Calculated properties

* rhombohedral CB4Cl6O in R3m: optB88-vdW mean electron mass 2.77 m_e
* Au5Cu3 in I4mm, at 2 GPa: MACE-MPA-0 (machine-learned potential) volume 16 Å³/atom
* Ga5P2As2Sb in C2: MACE-MPA-0 (machine-learned potential) volume 23 Å³/atom
* Sc2NbAs3 in I4/mmm: PET-OMat-S (machine-learned potential) energy of formation -1.0 eV/atom
* PtSi2O4 in P21/c, -3% uniaxial strain along [100]: r2SCAN+rVV10 volume 10 Å³/atom
* tetragonal MnInGe in I4mm: r2SCAN meta-GGA mean distance to the nearest neighbour 2.696 Å, lattice constant a 3.371 Å, lattice constant c 10.00 Å, mean distance from the In site to its 10 nearest neighbours 3.090 Å
* InGa3P2Sb2 in I-4m2: SCAN0 (remark: doubtful: it includes the strain energy of another functional's geometry) energy relative to the Cmm2 order 16.98 meV/atom
* hexagonal CsAcTe2 in P63/mmc: r2SCAN+rVV10 volume 46 Å³/atom
* CuZn2P2O8 in P-1, -2.4% biaxial strain in the (100) plane: DFT (PBEsol) largest spin moment on one atom 0.618 μB, energy relative to the unstrained cell 6.746 meV/atom, mean in-plane stress, positive in tension -3.816 GPa
* trigonal barium zinc oxide in P3121, (10-10) in-plane biaxial strain of -0.8%: DFT (PBEsol) volume 16 Å³/atom; vs expt.: unstrained BaZnO2 (P3121): volume = 16.84 Å³/atom (diffraction)
* tetragonal Pd5Ag4 in I4/m: PBEsol+DMFT calculated band gap 0.0 eV
* orthorhombic TiRuSi in Pnma, +2% [010] uniaxial strain: DFT (PBEsol) volume 14 Å³/atom; vs expt.: unstrained TiRuSi (Ima2): volume = 14.16 Å³/atom (diffraction)
* orthorhombic AlLu2TaO7 in Cmcm: HSE06 hybrid DFT calculated smallest direct gap 3.338 eV
* Zr5Ru4Co in P4/mmm, at 6 GPa: r2SCAN meta-GGA lattice constant a 3.222 Å, lattice constant c 15.91 Å, density 9.240 g/cm³, mean distance to the nearest neighbour 2.772 Å, shortest distance from Zr to its first shell of neighbours 2.736 Å, longest distance from Zr to its first shell of neighbours 3.222 Å
* Pt5NiPdSi2 in I-4m2, +1% biaxial strain in the (001) plane: PET-MAD-S 1.6 (machine-learned potential) energy relative to the unstrained cell 2.607 meV/atom, mean in-plane stress, positive in tension 2.543 GPa
* trigonal ordered In0.5Ga0.5As0.5Sb0.5 in P3m1: DFT-LDA energy of formation -0.2 eV/atom